Computed values

SrNiCu4 (space group P-6m2, hexagonal)
functional: vdW-DF-cx
calculated band gap: 0.0 eV

C8H20AuF6N4P (space group C2/m), at 1 GPa
functional: r2SCAN+D3(BJ)
remark: doubtful
hole conductivity effective mass (directional harmonic mean): 3.217 mₑ

BeHgCuSe3 (space group Imm2, orthorhombic)
functional: r²SCAN
ρ: 6.485 g/cm^3
mean nearest-neighbour distance: 2.363 Å
lattice parameter along the a axis: 3.801 Å
b lattice parameter: 3.846 Å
lattice parameter c: 17.86 Å

TiPo (space group P6_3/mmc, hexagonal)
functional: HSE
volume per atom: 23 Å^3/atom
experiment: volume 22.66 Å³/atom (diffraction)

kesterite Ag2ZnSiS4, -4.5% biaxial strain in the (001) plane, other dimensions held
functional: GGA-PBEsol
average electron effective mass: 0.21 mₑ

YSc2Al2N5 (space group C2/m)
functional: r²SCAN
average electron effective mass: 0.41 mₑ

SrAg2SnS3Se (space group P1, triclinic), +1.5% uniaxial strain along [010], other dimensions held
functional: GGA-PBEsol
E(ε) − E(0): 0.855 meV per atom
uniaxial stress (+ tensile, − compressive): 0.832 GPa

BaMnBi2O8 (space group C2/m, monoclinic)
functional: MGGAC
calculated band gap: 1.4 eV